Crystal, Symmetry, System, Functional, Remark, Calculated Eg [eV], experiment
Au3PO6, Cmmm, -, HSE06, -, 0.0, -
C5FeO5, C2/c, under 1.5 GPa, HSE06+D3(BJ), -, 4.8, -
CuBSSe, Cc, -, HSE06, -, 2.4, -
In4GaScN6, Pmm2, -, Hartree-Fock, -, 8.2, -
CaPbSn2Te4, P2/m, -, HSE03, -, 0.8, -
ScIr2Hf, Fm-3m, -, GW (G₀W₀@PBE), -, 0.0, -
Ti5Ir, Cmmm, -, PBEsol, -, 0.0, -
HfAuF6, Fm-3m, -, PBEsol, -, 0.0, -
silver aluminum sulfide, P3m1, -, LDA, -, 1.6, "AgAlS2 (I-42d): band gap = 3.13 eV (single crystal, room-temperature gap)"
Cu9In4, P-43m, under 5 GPa, HSE06, -, 0.0, -
IrCo2AgAl4, C2, -, HSE06, -, 0.0, -
Ta4HfW5, P4/mmm, -, HSE06, -, 0.0, -
CrTi2SiC4, P3m1, -, PBEsol+DMFT, -, 0.0, -
Cr2Se2ClI, Pmm2, +3% biaxial (001) strain at constant perpendicular cell length, HSE06, -, 0.9, -
SrCaV2O7, C2, -, HSE06, -, 5.0, -
V3Ag, Pm-3m, under 2.5 GPa, PBEsol+SOC, -, 0.0, -
Cd3ZnS4, R-3m, under 4 GPa, HSE06, -, 1.1, -
Ga2Al3N5, Imm2, +4.5% shear strain between [001] and [100], HSE06, -, 4.3, "Ga2Al3N5 (alloy, P63mc): band gap = 5.0 eV (film, 10 K, band-edge photoluminescence peak)"
LiGaGeO4, I-4, -, HSE06, -, 5.2, -
Ag7Co2Sn2Sb, P-3m1, at 12 GPa, MS2, -, 0.0, -
Ag2HgSiSe2Te2, Pm, -, M06-SX, -, 0.7, -
monoclinic benzene (C6H6), -, under 4 GPa, HSE06+D3, -, 4.9, -
VMnCoNi, Pmmm, -, mBEEF, doubtful, 0.0, -
V5Cu, P4/mmm, -, r2SCAN+rVV10, -, 0.0, -
Ti2TaSn, P42/mmc, +2% biaxial strain in the (001) plane, HSE06, -, 0.0, -
Sn7S5Se2, R-3m, -, LDA, -, 0.0, -
La2Sc3LuO9, P3m1, fixed La2Y3LuO9 cell, HSEsol, -, 4.8, -
Rb2NaMnH6, P-3m1, -, BEEF-vdW, -, 0.3, -
SrAg2SeTe, P3m1, +1.5% (10-10) biaxial strain, HSE06, -, 1.1, -
L12 Fe3Ga, Pm-3m, [111] axis strained uniaxially by +0.75%, HISS, -, 0.0, -
Bi4S3Te3, Cm, +3% biaxial (0001) strain at constant perpendicular cell length, r2SCAN+D3(BJ), -, 0.5, "unstrained Bi2Te1.5S1.5 (alloy, R-3m): band gap = 0.2 eV (ARPES at 10-80 K)"
SbO2IF8, P21/c, under 8 GPa, DD-PBE0, -, 6.9, -